DFT results

[HISS] MnCsBr3 (No. 194) (remark: not the ground state): calculated band gap = 4.41 eV
[HSE12] Cs2HAuCl6 (I4/mmm): calculated band gap = 3.26 eV
[HSE06] Y2CN2O2 (No. 164): calculated band gap = 5.26 eV
[N12] Sc3Se2S2 (No. 12), uniaxially strained by +2% along [010]: calculated band gap = 0.00 eV
[HSE06] ZrNbSi2As2 (P4mm): calculated band gap = 0.00 eV
[HSE06] Au3Ti (No. 59): calculated band gap = 0.00 eV
[HISS] C16H8Br2N2O2 (P21/c): calculated band gap = 1.89 eV [experiment: C16H8Br2N2O2 (P21/c): optical gap = 1.7 eV (film, UV-vis absorption edge)]
[HSEsol] InTmTe2 (No. 166): calculated band gap = 0.00 eV